compound  symmetry  theory  result  measured
corundum-type In2O3  -  DFT (r2SCAN)  κ_lat along the a axis at 300 K from the phonon Boltzmann equation in r2SCAN 15.96 W/(m K); b-axis κl at T = 300 K obtained by solving the BTE with the r²SCAN functional 15.96 W/(m K); lattice thermal conductivity κL in the c direction at 300 K from the phonon BTE with the r2SCAN functional 16.05 W/(m K); phonon mean free path at which the normalized cumulative κL reaches 0.5 (BTE with r2SCAN, T = 300 K) 112.1 nm; κL (avg., isotopically pure, 300 K, r2SCAN-BTE) 16.01 W/(m K); relative weight of four-phonon processes in the scattering of heat-conducting phonons at 300 K (r2SCAN Boltzmann transport) 4.3 %  In2O3 (Ia-3): thermal conductivity 15 W/(m K) (single crystal, 300 K), thermal conductivity 10 W/(m K) (300 K)
MgBeSi2P4  I-4  DFT (r2SCAN)  κ_lat along the a axis at 300 K from the phonon Boltzmann equation in r2SCAN 35.91 W/(m K); b-axis κl at T = 300 K obtained by solving the BTE with the r²SCAN functional 35.91 W/(m K); lattice thermal conductivity κL in the c direction at 300 K from the phonon BTE with the r2SCAN functional 37.09 W/(m K); phonon mean free path at which the normalized cumulative κL reaches 0.5 (BTE with r2SCAN, T = 300 K) 205.3 nm; κL (avg., isotopically pure, 300 K, r2SCAN-BTE) 37.30 W/(m K); 4ph share of heat-carrying phonon scattering at T = 300 K in r2SCAN 6 %  -
zinc blende AlAs  -  r2SCAN+rVV10  κ_lat along the a axis at 300 K from the phonon Boltzmann equation in r2SCAN 100.20 W/(m K); b-axis κl at T = 300 K obtained by solving the BTE with the r²SCAN functional 100.20 W/(m K); lattice thermal conductivity κL in the c direction at 300 K from the phonon BTE with the r2SCAN functional 100.20 W/(m K); phonon mean free path at which the normalized cumulative κL reaches 0.5 (BTE with r2SCAN, T = 300 K) 385.4 nm; κL (avg., isotopically pure, 300 K, r2SCAN-BTE) 100.20 W/(m K); relative weight of four-phonon processes in the scattering of heat-conducting phonons at 300 K (r2SCAN Boltzmann transport) 17.7 %  thermal conductivity 84 W/(m K) (sphalerite, 300 K)
Ga2Al2GeO8  C2/m  DFT (r2SCAN)  κ_lat along the a axis at 300 K from the phonon Boltzmann equation in r2SCAN 13.54 W/(m K); b-axis κl at T = 300 K obtained by solving the BTE with the r²SCAN functional 35.31 W/(m K); lattice thermal conductivity κL in the c direction at 300 K from the phonon BTE with the r2SCAN functional 17.36 W/(m K); phonon mean free path at which the normalized cumulative κL reaches 0.5 (BTE with r2SCAN, T = 300 K) 78.9 nm; κL (avg., isotopically pure, 300 K, r2SCAN-BTE) 22.81 W/(m K); relative weight of four-phonon processes in the scattering of heat-conducting phonons at 300 K (r2SCAN Boltzmann transport) 2.9 %  -
MgAl2GeN4  I-42m  DFT (r2SCAN)  κ_lat along the a axis at 300 K from the phonon Boltzmann equation in r2SCAN 93.58 W/(m K); b-axis κl at T = 300 K obtained by solving the BTE with the r²SCAN functional 93.58 W/(m K); lattice thermal conductivity κL in the c direction at 300 K from the phonon BTE with the r2SCAN functional 89.98 W/(m K); phonon mean free path at which the normalized cumulative κL reaches 0.5 (BTE with r2SCAN, T = 300 K) 192.2 nm; κL (avg., isotopically pure, 300 K, r2SCAN-BTE) 104.70 W/(m K); relative weight of four-phonon processes in the scattering of heat-conducting phonons at 300 K (r2SCAN Boltzmann transport) 1.5 %  -
K2NiF4-type Ba2SnO4  -  DFT (r2SCAN)  κ_lat along the a axis at 300 K from the phonon Boltzmann equation in r2SCAN 6.64 W/(m K); b-axis κl at T = 300 K obtained by solving the BTE with the r²SCAN functional 6.64 W/(m K); lattice thermal conductivity κL in the c direction at 300 K from the phonon BTE with the r2SCAN functional 4.99 W/(m K); phonon mean free path at which the normalized cumulative κL reaches 0.5 (BTE with r2SCAN, T = 300 K) 42.7 nm; κL (avg., isotopically pure, 300 K, r2SCAN-BTE) 6.12 W/(m K); relative weight of four-phonon processes in the scattering of heat-conducting phonons at 300 K (r2SCAN Boltzmann transport) 8.6 %  -
BeP2N4  R-3  DFT (r2SCAN)  κ_lat along the a axis at 300 K from the phonon Boltzmann equation in r2SCAN 79.39 W/(m K); b-axis κl at T = 300 K obtained by solving the BTE with the r²SCAN functional 79.39 W/(m K); lattice thermal conductivity κL in the c direction at 300 K from the phonon BTE with the r2SCAN functional 124.59 W/(m K); phonon mean free path at which the normalized cumulative κL reaches 0.5 (BTE with r2SCAN, T = 300 K) 427.8 nm; κL (avg., isotopically pure, 300 K, r2SCAN-BTE) 94.57 W/(m K); relative weight of four-phonon processes in the scattering of heat-conducting phonons at 300 K (r2SCAN Boltzmann transport) 1.4 %  -
NiAs-type MgTe  -  r2SCAN+rVV10  κ_lat along the a axis at 300 K from the phonon Boltzmann equation in r2SCAN 2.52 W/(m K); b-axis κl at T = 300 K obtained by solving the BTE with the r²SCAN functional 2.52 W/(m K); lattice thermal conductivity κL in the c direction at 300 K from the phonon BTE with the r2SCAN functional 3.75 W/(m K); phonon mean free path at which the normalized cumulative κL reaches 0.5 (BTE with r2SCAN, T = 300 K) 14.0 nm; κL (avg., isotopically pure, 300 K, r2SCAN-BTE) 2.97 W/(m K); relative weight of four-phonon processes in the scattering of heat-conducting phonons at 300 K (r2SCAN Boltzmann transport) 8.1 %  -